First-principles data

We ran DFT-PBEsol on ScCoPdIn in F-43m and found that its lowest optical phonon frequency at Γ (imaginary shown as negative) is 140.3 1/cm.
When ordered GaP0.5Sb0.5 in R3m ((0001) in-plane biaxial strain of -2.4%) is calculated with DFT-r2SCAN (remark: without LO-TO splitting), the highest optical phonon frequency at Γ is 364 1/cm.
When Ba2SrPbPt2O6 in Cm is calculated with r²SCAN+rVV10 (remark: doubtful), the me* is 0.41 m₀.
We ran DFT (LDA) on ordered Mg0.2Zn0.8Se0.2Te0.8 in R3m and found that its formation energy per atom is -0.39 eV atom⁻¹.
We ran DFT (LDA) on TiAs2O6F2 in P-3m1 (remark: doubtful: it relaxed to a cell whose proportions differ from the given one's by over 8%) and found that its highest phonon frequency at q = 0 for the cell used in the calculation is 979.9 1/cm.
When magnesium indium nitride (Mg3InN3) in P4/mmm is calculated with DFT-PBEsol, the formation energy per atom is -0.35 eV atom⁻¹.
When the Co-Pt compound CoPt3 in Pm-3m (+3.6% shear deformation between [110] and [001]) is calculated with MEAM (force field), the lowest optical phonon frequency at Γ (imaginary shown as negative) is 120.4 1/cm.
We ran PET-MAD-S 1.6 (machine-learned potential) on Al5B2P2As5 in R3m and found that its arithmetic mean of the Voigt and Reuss shear moduli is 51.98 GPa, its Young's modulus (Voigt–Reuss–Hill average) is 128.8 GPa, its elastic stiffness c11 is 150.2 GPa, its elastic stiffness c12 is 47.15 GPa, its elastic stiffness c13 is 38.25 GPa and its elastic stiffness c33 is 196.2 GPa.
When ordered ZnMo0.5W0.5S4 in P2 is calculated with SCAN+rVV10, the formation energy per atom is -0.48 eV atom⁻¹.
When ordered Ba0.25Ca0.75Ge2 in R32 (uniaxial [0001] strain of -1.5%) is calculated with DFT (LDA), the strain-induced change in total energy is 1.423 meV/atom and the σ (uniaxial, tension positive) is -1.260 GPa.
When CuAu-I-type PtMn ((110) in-plane biaxial strain of +2.25%) is calculated with DFT-PBEsol, the total magnetic moment per atom is 0.00 μ_B/atom.
We ran DFT-HSE06 on thortveitite-type Sc2Ge2O7 in C2/m ((100) biaxial strain, ε∥ = +1.5%, ε⊥ = 0) and found that its lowest optical phonon frequency at Γ (imaginary shown as negative) is 67.21 1/cm.
We ran PET-MAD-S 1.6 (machine-learned potential) on GaAl2B2P5 in R3m and found that its arithmetic mean of the Voigt and Reuss shear moduli is 68.63 GPa, its Young's modulus (Voigt–Reuss–Hill average) is 168.6 GPa, its elastic stiffness c11 is 193.4 GPa, its elastic stiffness c12 is 52.67 GPa, its elastic stiffness c13 is 48.59 GPa and its elastic stiffness c33 is 250.8 GPa.
We ran PBE0 on CsRbAl2S4 in C2 (remark: doubtful: it includes the strain energy of another functional's geometry) and found that its formation energy referenced to the C2/c phases of RbAlS2 and CsAlS2 is 3.019 meV/atom.
When TaZrMn4 in F-43m is calculated with SevenNet-l3i5 (machine-learned potential) (remark: without LO-TO splitting), the highest optical phonon frequency at Γ is 236 1/cm.
We ran AM05 on SnSi4O9 in C2 (remark: doubtful: it includes the strain energy of another functional's geometry) and found that its formation energy per atom is -2.44 eV atom⁻¹.
When In2GaTe3 in P-3m1 (+2% biaxial strain in the (0001) plane) is calculated with PET-MAD-S 1.6 (machine-learned potential), the cell volume per atom is 29.2 Å³ per atom.
We ran DFT-PBEsol on V4InC2As in P-6m2 and found that its formation energy per atom is -0.54 eV atom⁻¹.
When half-Heusler HfRuSb is calculated with DFT-PBEsol, the electronic DOS in a window of about ±0.4 eV centered on the Fermi energy is 1.023 states/eV per atom.
When vanadium boride (VB2) in R-3m is calculated with DFT-PBEsol (remark: without LO-TO splitting), the highest optical phonon frequency at Γ is 1007 1/cm.
We ran DFT-HSE06 on the Ba-Cu compound Ba4Cu in Pm-3m (in the Ba4Pt lattice) and found that its electronic DOS in a window of about ±0.2 eV centered on the Fermi energy is 0.782 states/eV per atom.
When beryllium mercury zinc telluride (BeHg2ZnTe4) in R3m ((10-10) in-plane biaxial strain of +1.2%) is calculated with DFT-PBEsol, the strain-induced change in total energy is 2.067 meV/atom and the direction-averaged in-plane stress σip (positive for tension) is 0.932 GPa.
When the Mg-Ag-Sn compound MgAgSn in F-43m is calculated with r²SCAN+SOC, the electronic DOS in a window of about ±0.2 eV centered on the Fermi energy is 0.346 states/eV per atom and the ⟨vF⟩ is 9.908 10⁵ m/s.
We ran GW (G0W0 from HSE06) on BaSnTeO6 in P-6c2 and found that its calculated energy gap is 5.59 eV.
We ran r²SCAN+rVV10 on Cs2RbNi3H9 in R-3m and found that its calculated energy gap is 0.00 eV.
When hafnium zirconium carbide (HfZrC) in P3m1 is calculated with DFT-PBEsol, the lowest optical phonon frequency at Γ (imaginary shown as negative) is 155.7 1/cm, the ab-plane electron-phonon resistivity at 300 K is 19.61 μΩ·cm, the e-ph resistivity at 300 K (I ∥ c) is 43.37 μΩ·cm, the electron-phonon interaction constant lambda is 0.253 and the electron mean free path λ (300 K) is 7.171 nm.
We ran MS2 on Na2Al2STeSe2 in C2 (on the lattice of Ag2Al2STeSe2) and found that its calculated smallest direct gap is 3.517 eV.
Experiment gives InSb (F-43m) a volume of 33.85 Å³/atom (diffraction). When indium antimonide (InSb) is calculated with DFT-r2SCAN, the cell volume per atom is 35.3 Å³ per atom.
We ran DFT-r2SCAN on LiIn2SbTe2 in I-4m2 (-1.5% biaxial strain in the (110) plane) and found that its calculated smallest direct gap is 0.739 eV.
We ran mBEEF on the Sc-Hf-Ir-Rh compound ScHfIrRh in F-43m and found that its electronic DOS in a window of about ±0.2 eV centered on the Fermi energy is 0.602 states/eV per atom and its ⟨vF⟩ is 5.278 10⁵ m/s.
We ran DFT-HSE06 on the Y-Pt-Ni compound Y2Pt2Ni in Immm and found that its cell volume per atom is 19.7 Å³ per atom.
We ran MACE-MPA-0 (machine-learned potential) on Ge6SiC in R3m (-1% uniaxial strain along [0001]) and found that its lowest optical phonon frequency at Γ (imaginary shown as negative) is 48.33 1/cm.